DFT results

LaGa₂Sb in P4/mmm, #123; TM; volume: 23.3 Å^3/atom
BiGe₆As in R3m, #160; GGA-PBEsol; volume: 20.8 Å^3/atom
Cu2MgGeS2Te2 in C2; GGA-PBEsol; volume: 23.0 Å^3/atom
ScIn₂Ga₂N₅ in Imm2, #44; GGA-PBEsol; volume: 13.5 Å^3/atom
CaAgBi in P6₃mc, #186, at 6 GPa; DFT-LDA; volume: 22.8 Å^3/atom
In2Al4As5P in P3m1; GFN1-xTB (tight binding); volume: 23.0 Å^3/atom
zinc-blende MgTe, at 4.5 GPa; GGA-PBEsol; volume: 30.2 Å^3/atom; vs measured: MgTe (P63mc) at ambient pressure: volume = 32.42 Å³/atom (diffraction)
Tl₂NaLaF₆ in I4/m, #87; r²SCAN; volume: 18.3 Å^3/atom